First-principles data

We ran r²SCAN on Na2CrF8 in C2/m and found that its effective electron mass in the c direction is 6.0 m_e, its electron effective mass perpendicular to the bc plane is 36 m_e and its electron m* (∥ b) is 49 m_e.
When the point defect N_C in ScAlCO in P63mc (in the growth limit that most favours this defect) is calculated with r²SCAN with HSE06 band edges (remark: further charges may be stable), the defect formation energy at mid-gap is 0.11 eV.
When LiTl3Np2Se6 in C2/m is calculated with r²SCAN+rVV10, the cohesive energy of the solid is 4.08 eV per atom and the crystallographic density D_x is 7.68 g/cc.
We ran r²SCAN + spin-orbit coupling on Y3Co4Ga2 in C2/m and found that its magnetocrystalline anisotropy K is 0.092 MJ/m³, its magneto-crystalline anisotropy energy E_MCA is 0.024 meV per magnetic atom, its magnetocrystalline anisotropy field μ₀H_A is 0.60 T, its dimensionless magnetic hardness (κ) is 0.88 and its theoretical (BH)_max is 30 kJ/m³.
When CaMoO3 (Pnma) is measured, the volume is 11.84 Å³/atom (diffraction). When CaMoO3 in P21/c is calculated with r²SCAN+U, the atomic volume is 12.0 A^3/atom.
In experiments on AgGaSe2 (I-42d), the band gap is 1.8 eV (powder, optical band gap). We ran G0W0 from PBE on chalcopyrite AgGaSe2 (structure from r2SCAN relaxation) and found that its theoretical smallest direct band-gap energy E_g,dir is 1.36 eV.
We ran r²SCAN with HSE06 band edges on the point defect Ti_i in TiSnO4 in I41md (remark: further charges may be stable) and found that its trap depth E_c − E_t (+4/+3) is 0.53 eV.
We ran r²SCAN + spin-orbit coupling on TiTaMnCo in P4mm and found that its magnetocrystalline anisotropy K is -0.48 MJ/m³ and its magneto-crystalline anisotropy energy E_MCA is -0.16 meV per magnetic atom.